chalcopyrite ZnGeAs2 was studied in SCAN, where its longitudinal acoustic velocity (vL) equals 4.90 km/s, its speed of sound (shear) equals 2.86 km/s and its Debye temperature TD equals 332 K. Measurements on it find a transverse speed of sound of 2.73 km/s and a Debye temperature of 263 K (from elastic constants).
cubic perovskite BaSnO3 was studied in revPBE+D3, where its longitudinal acoustic velocity (vL) equals 6.09 km/s, its speed of sound (shear) equals 3.62 km/s and its Debye temperature TD equals 492 K. In the lab, BaSnO3 (Pm-3m) shows a longitudinal speed of sound of 6150 m/s (cubic, single crystal, 298 K, flux-grown), a transverse speed of sound of 3.81 km/s (at 95% of the theoretical density, at room temperature, by ultrasonic pulse-echo, on a sintered polycrystal) and a Debye temperature of 522 K (ceramic, from elastic constants, 95% dense, ultrasonic pulse-echo).
hcp Cd (P63/mmc) was studied in vdW-DF3-opt2, where its longitudinal acoustic velocity (vL) equals 2.97 km/s, its speed of sound (shear) equals 1.52 km/s and its Debye temperature TD equals 177 K. As measured, Cd (P63/mmc) has a longitudinal speed of sound of 2780 m/s (293 K), a transverse speed of sound of 1.5 km/s (293 K, isotropic solid) and a Debye temperature of 209 K (low-temperature value).
Within optB86b-vdW, hcp Tm is found to have a longitudinal acoustic velocity (vL) of 3.08 km/s, a speed of sound (shear) of 1.83 km/s and a Debye temperature TD of 195 K. When it is measured, the longitudinal speed of sound is 3.009 km/s (293 K), the transverse speed of sound is 1.77 km/s and the Debye temperature is 200 K (compiled low-temperature limit).
Within MS2, sapphire (Al2O3) is found to have a longitudinal acoustic velocity (vL) of 10.9 km/s, a speed of sound (shear) of 6.39 km/s and a Debye temperature TD of 1032 K. Experiment gives it a longitudinal speed of sound of 10.86 km/s (sapphire), a transverse speed of sound of 6.38 km/s (α-corundum structure, polycrystal, bulk density 3.974 g/cm3) and a Debye temperature of 1035 K (α-Al2O3, 298 K, from elastic constants, Hill average of single-crystal constants, resonance).
Within r2SCAN+D3, hcp Dy (P63/mmc) is found to have a longitudinal acoustic velocity (vL) of 3.11 km/s, a speed of sound (shear) of 1.87 km/s and a Debye temperature TD of 195 K. Experiment gives it a longitudinal speed of sound of 3.07 km/s, a transverse speed of sound of 1.78 km/s and a Debye temperature of 186 K.
Hf2InC MAX phase was studied in DFT (r2SCAN), where its longitudinal acoustic velocity (vL) equals 4.92 km/s and its Debye temperature TD equals 377 K. Experiment gives it a Debye temperature of 330 K (211 MAX phase, calorimetric).
Na2Ti2Sb2O (I4/mmm) was studied in DFT (LDA), where its longitudinal acoustic velocity (vL) equals 4.09 km/s, its speed of sound (shear) equals 1.67 km/s and its Debye temperature TD equals 193 K. Experiment gives it a Debye temperature of 209 K (calorimetric, low-temperature heat capacity fit).
Mn3Sn (P63/mmc) was studied in DFT (PBE), where its longitudinal acoustic velocity (vL) equals 4.71 km/s, its speed of sound (shear) equals 2.57 km/s and its Debye temperature TD equals 347 K.
Magnéli phase V4O7 was studied in DFT (r2SCAN), where its longitudinal acoustic velocity (vL) equals 8.36 km/s, its speed of sound (shear) equals 4.31 km/s and its Debye temperature TD equals 663 K. Experimentally, V4O7 (P-1) has a Debye temperature of 729 K.
Within BEEF-vdW, hcp Lu is found to have a longitudinal acoustic velocity (vL) of 3.00 km/s, a speed of sound (shear) of 1.79 km/s and a Debye temperature TD of 191 K. In experiments on Lu (P63/mmc), the longitudinal speed of sound is 2.765 km/s (293 K), the transverse speed of sound is 1.574 km/s (293 K) and the Debye temperature is 183 K (calorimetric, low-temperature limit).
pyrite FeS2 (Pa-3) was studied in DFT (r2SCAN), where its longitudinal acoustic velocity (vL) equals 8.22 km/s and its Debye temperature TD equals 737 K. Experimentally, it has a longitudinal speed of sound of 7.87 km/s (from the elastic moduli and density) and a Debye temperature of 645 K (calorimetric, from T^3 region of heat capacity).
Within DFT (PBE), Ti2AlN (P63/mmc) is found to have a longitudinal acoustic velocity (vL) of 8.54 km/s, a speed of sound (shear) of 5.25 km/s and a Debye temperature TD of 728 K. Experiment gives it a longitudinal speed of sound of 8.553 km/s (polycrystal, resonant ultrasound spectroscopy), a transverse speed of sound of 5.1 km/s (polycrystal, ultrasonic pulse echo) and a Debye temperature of 692 K (211 MAX phase, calorimetric).
Within r2SCAN+D4, cubic GaP is found to have a longitudinal acoustic velocity (vL) of 6.35 km/s, a speed of sound (shear) of 3.74 km/s and a Debye temperature TD of 452 K. Experimentally, it has a longitudinal speed of sound of 6.32 km/s (298 K), a transverse speed of sound of 3.75 km/s and a Debye temperature of 450 K (zincblende).
YNiC2 (Amm2) was studied in r2SCAN+D4, where its longitudinal acoustic velocity (vL) equals 7.25 km/s, its speed of sound (shear) equals 4.24 km/s and its Debye temperature TD equals 606 K. Measurements on YNiC2 (Cm) find a Debye temperature of 582 K (calorimetric, relaxation calorimetry).
Within BEEF-vdW, θ-Fe4Al13 (C2/m) is found to have a longitudinal acoustic velocity (vL) of 7.63 km/s, a speed of sound (shear) of 4.46 km/s and a Debye temperature TD of 605 K.
Within vdW-DF3-opt2, LaAu2Ge2 (I4/mmm) is found to have a longitudinal acoustic velocity (vL) of 3.54 km/s, a speed of sound (shear) of 1.71 km/s and a Debye temperature TD of 207 K.
Within revTPSS, tetragonal TlInTe2 (I4/mcm) is found to have a longitudinal acoustic velocity (vL) of 2.50 km/s, a speed of sound (shear) of 1.49 km/s and a Debye temperature TD of 154 K. Experimentally, it has a Debye temperature of 148 K (TlSe type).
bcc Ta was studied in DFT (r2SCAN), where its longitudinal acoustic velocity (vL) equals 4.16 km/s, its speed of sound (shear) equals 1.95 km/s and its Debye temperature TD equals 249 K. Experiment gives it a longitudinal speed of sound of 4159 m/s, or 4.159 km/s (293 K), a transverse speed of sound of 2.09 km/s (polycrystal) and a Debye temperature of 240 K (calorimetric, limit at 0 K).
Within vdW-DF-cx, CuFeS2 (I-42d) is found to have a longitudinal acoustic velocity (vL) of 4.92 km/s, a speed of sound (shear) of 2.14 km/s and a Debye temperature TD of 277 K. When it is measured, the longitudinal speed of sound is 4.72 km/s (tetragonal chalcopyrite, ceramic, 300 K, ultrasonic 5 MHz transducer), the transverse speed of sound is 2.536 km/s (tetragonal chalcopyrite, ceramic, 300 K, ultrasonic 5 MHz transducer) and the Debye temperature is 294 K (chalcopyrite).
W (Im-3m) was studied in LAK, where its longitudinal acoustic velocity (vL) equals 5.29 km/s, its speed of sound (shear) equals 2.94 km/s and its Debye temperature TD equals 383 K. In experiments on it, the longitudinal speed of sound is 5410 m/s, the transverse speed of sound is 2.89 km/s (ultrasonic) and the Debye temperature is 400 K (calorimetric, low-temperature limit).
Within revPBE+D3, Y3Al5O12 garnet is found to have a longitudinal acoustic velocity (vL) of 8.35 km/s, a speed of sound (shear) of 4.82 km/s and a Debye temperature TD of 720 K. In the lab, it shows a longitudinal speed of sound of 8.6 km/s (Voigt-Reuss-Hill average of measured elastic constants), a transverse speed of sound of 4.94 km/s (garnet, 298 K, zero-pressure intercept of fit to high-pressure data, sideband fluorescence) and a Debye temperature of 750 K (single crystal).
Nb3Au (Pm-3n) was studied in vdW-DF-cx, where its longitudinal acoustic velocity (vL) equals 5.05 km/s, its speed of sound (shear) equals 2.43 km/s and its Debye temperature TD equals 305 K. Experiment gives it a Debye temperature of 280 K (A15, calorimetric).
face-centered cubic Ir was studied in r2SCAN+D4, where its longitudinal acoustic velocity (vL) equals 5.62 km/s, its speed of sound (shear) equals 3.29 km/s and its Debye temperature TD equals 448 K. Experiment gives it a longitudinal speed of sound of 5380 m/s (fcc, 293 K), a transverse speed of sound of 3.14 km/s (cubic, 0 K) and a Debye temperature of 420 K (calorimetric, limit T to 0 K).
cubic CaF2 was studied in OFR2, where its longitudinal acoustic velocity (vL) equals 6.76 km/s, its speed of sound (shear) equals 3.67 km/s and its Debye temperature TD equals 513 K. As measured, it has a longitudinal speed of sound of 6.674 km/s (fluorite, 295.5 K, Hill average of single-crystal constants, pulse ultrasonic), a transverse speed of sound of 3.66 km/s (fluorite, polycrystal) and a Debye temperature of 474 K (from Debye-type fit to thermal expansion).
Within optB88-vdW, tetragonal TiRh is found to have a longitudinal acoustic velocity (vL) of 5.52 km/s, a speed of sound (shear) of 2.34 km/s and a Debye temperature TD of 320 K. Measurements on TiRh (phase not stated) find a Debye temperature of 383 K (calorimetric).
Within DFT (PBE), tetragonal TlSe is found to have a longitudinal acoustic velocity (vL) of 2.06 km/s, a speed of sound (shear) of 1.08 km/s and a Debye temperature TD of 112 K. As measured, it has a Debye temperature of 180 K (tetragonal).
Within DFT (PBE), hexagonal close-packed Y is found to have a longitudinal acoustic velocity (vL) of 4.13 km/s, a speed of sound (shear) of 2.43 km/s and a Debye temperature TD of 250 K. In the lab, Y (P63/mmc) shows a longitudinal speed of sound of 4.3 km/s, a transverse speed of sound of 2420 m/s, or 2.42 km/s (α) and a Debye temperature of 214 K (approximate value).
Within rVV10, MnGa4 (Im-3m) is found to have a longitudinal acoustic velocity (vL) of 5.11 km/s, a speed of sound (shear) of 3.09 km/s and a Debye temperature TD of 387 K. As measured, it has a Debye temperature of 389 K (cubic PtHg4 type, calorimetric, relaxation calorimetry).
Within LAK, zinc-blende GaAs is found to have a longitudinal acoustic velocity (vL) of 5.13 km/s, a speed of sound (shear) of 3.17 km/s and a Debye temperature TD of 359 K. Measurements on it find a longitudinal speed of sound of 5.09 km/s (298 K), a transverse speed of sound of 3.35 km/s (300 K) and a Debye temperature of 344 K (cubic).
PtHg2 (P4/mmm) was studied in vdW-DF-cx, where its longitudinal acoustic velocity (vL) equals 3.11 km/s, its speed of sound (shear) equals 1.42 km/s and its Debye temperature TD equals 166 K. Experiment gives it a Debye temperature of 167 K (tetragonal, 199Hg Mössbauer recoil-free fraction).
SmPd2Al3 (P6/mmm) was studied in r2SCAN+rVV10, where its longitudinal acoustic velocity (vL) equals 5.56 km/s, its speed of sound (shear) equals 3.13 km/s and its Debye temperature TD equals 397 K.